Nb₂Zn (I4/mmm, No. 139) by r2SCAN (remark: doubtful) => in-plane Drude plasma frequency 3.429 eV
MgGaPd2 (Fm-3m) by PBEsol => intrinsic resistivity at 300 K 9.8 micro-ohm cm
MoRhPt (I4mm, No. 107) by LDA (remark: doubtful) => intraband plasma frequency ω_p (E ∥ c) 4.480 eV
In2O3 (C2/m) by PBEsol (remark: without LO-TO splitting) => highest-frequency Γ mode without LO–TO splitting 627 cm^-1 [observed: In2O3 (Ia-3): highest zone-centre phonon = 636 cm⁻¹ (at 10 K, by Raman spectroscopy, on a single crystal)]
MgZn₂As₂ (P-3m1, No. 164) by PBEsol => incompressibility 68 GPa
Pt₃Rh (Cmmm, No. 65) by PBEsol => volume per atom 14.7 Å³ per atom
Hg₂Zn₃S₂Te₃ (Imm2, No. 44) by HSE06 => calculated E_g^dir 0.704 eV
Li2Ba2ZrS5 (C2/m), -0.5% biaxial strain in the (001) plane by evGW0@r²SCAN => calculated E_g^dir 2.867 eV
Ir₂B₃ (P6₃/mmc, No. 194) by PBEsol (remark: without LO-TO splitting) => highest-frequency Γ mode without LO–TO splitting 677 cm^-1
Ir₃Ga₂Al (P4/mmm, No. 123), biaxial ε_∥ = +0.75%, (001) plane by r2SCAN => relative change in the (001) interplanar spacing -0.757 %
Mo5IrAl2 (P-4m2) by SevenNet-0 (machine-learned potential) => enthalpy of formation -0.35 eV per atom
MgScGe₂ (P4/mmm, No. 123) by MACE-MPA-0 (machine-learned potential) => enthalpy of formation -0.44 eV per atom
BaSr₃SiGe₃ (Pmm2, No. 25) by HISS => volume per atom 29.4 Å³ per atom
CsBiSeS (Cm, No. 8) by OFR2 => CBM effective mass 0.22 m_0
ScGaAl₂N₄ (P-42m, No. 111) by r2SCAN => CBM effective mass 0.31 m_0
NiPdZn₂As₂ (P-4m2, No. 115) by HSE06 => N(E) within ~0.4 eV of E_F 0.243 states/eV per atom
Ti₃In₂Al (P4/mmm, No. 123), fixed Sc₃In₂Al cell by HSE06 => N(E) within ~0.2 eV of E_F 0.588 states/eV per atom
GaAl5N3As3 (P3m1) by PBEsol => enthalpy of formation -0.47 eV per atom
Ti₂In (P6₃/mmc, No. 194) by HISS => volume per atom 18.1 Å³ per atom
MgZn₅SSe₅ (Cm, No. 8) by SevenNet-0 (machine-learned potential) (remark: without LO-TO splitting) => highest-frequency Γ mode without LO–TO splitting 319 cm^-1
YNbO₄ (P2/c, No. 13) by optB86b-vdW (remark: doubtful: it includes the strain energy of another functional's geometry) => enthalpy of formation -3.34 eV per atom
LaZrCu₂Sb₂ (P-3m1, No. 164) by HSE06 (remark: without LO-TO splitting) => highest-frequency Γ mode without LO–TO splitting 232 cm^-1
RbMgRhCl₆ (P312, No. 149) by BEEF-vdW => enthalpy of formation -1.49 eV per atom
AuAlS₂ (I-42d, No. 122) by PBEsol => enthalpy of formation -0.61 eV per atom